Calculated properties

Task: estimate the revPBE result for B1 zirconium nitride (+1.5% uniaxial strain parallel to [001]).
Answer: calculated band gap E_g 0.00 eV
In the lab, unstrained ZrN (Fm-3m) shows a band gap of 0 eV (a metal, no gap).

Q: What does HSE06@PBE give for zincblende zinc oxide?
A: The calculated band gap E_g is 2.40 eV.
When it is measured, the band gap is 3.27 eV (zinc blende).

Q: What does GW (G0W0@PBE) give for InAl2BP4 (space group P3m1)?
A: The calculated band gap E_g is 0.81 eV.

Q: What does DFT (PBEsol) give for rhombohedral ScYO3 (space group No. 161)?
A: The calculated band gap E_g is 4.55 eV.
In the lab, ScYO3 (amorphous) shows a band gap of 6.0 eV (film).

Task: estimate the PBE0@PBE result for rhombohedral AlGaO3 (space group No. 155).
Answer: calculated band gap E_g 6.22 eV
Measurements on AlGaO3 (alloy, R-3c) find a band gap of 6.45 eV (film, XPS energy-loss onset).

Task: estimate the TPSS result for hexagonal YNi4B (space group No. 191).
Answer: calculated band gap E_g 0.00 eV
Experimentally, YNi4B (P6/mmm) has a band gap of 0 eV (a metal, no gap).

Task: estimate the PBEsol0 result for rhombohedral ordered NaCl0.8Br0.2 (space group No. 166) ((0001) biaxial strain, ε_∥ = -2.25%, ε_⊥ = 0).
Answer: calculated band gap E_g 6.22 eV

Task: estimate the DFT (PBE) result for InAl4P3As2 (space group R3m).
Answer: calculated band gap E_g 1.35 eV

Task: estimate the DFT (PBEsol) result for B2NP (space group P3m1).
Answer: calculated band gap E_g 0.00 eV

Q: What does HSE06@PBE give for trigonal ordered In0.5Al0.5N (space group No. 156) (-1% uniaxial strain parallel to [0001])?
A: The calculated band gap E_g is 2.00 eV.
Experiment gives In0.5Al0.5N (alloy, wurtzite, P63mc) an optical gap of 2.56 eV (film, sputtered on sapphire, degenerate n-type 10^20-10^21 cm-3, Burstein-Moss shifted).

Task: estimate the PBE0 result for trigonal Mg3SiGe2N6 (space group No. 159).
Answer: calculated band gap E_g 2.54 eV

Q: What does rSCAN give for PbSnSTe (space group R3m) (-1.5% biaxial strain in the (0001) plane) (remark: doubtful: so small a gap may close between the k-points)?
A: The calculated band gap E_g is 0.04 eV.

Q: What does DFT-LDA give for EuO (space group Fm-3m) (+0.5% uniaxial strain along [111])?
A: The calculated band gap E_g is 0.00 eV.
As measured, unstrained EuO (rocksalt, Fm-3m) has a band gap of 1.12 eV (298 K).

Q: What does RPBE give for TiPtSi (space group Pnma) (+2% biaxial strain in the (010) plane)?
A: The calculated band gap E_g is 0.00 eV.

Task: estimate the DFT (PBEsol) result for trigonal magnesium antimonide (Mg3Sb2) (space group No. 164) (remark: doubtful: the gap is so narrow that the bands may be crossed or inverted).
Answer: calculated band gap E_g 0.03 eV
Experiment gives it a band gap of 0.8 eV.

Q: What does AM05 give for cubic Cs2InBiF6 (space group No. 225)?
A: The calculated band gap E_g is 2.17 eV.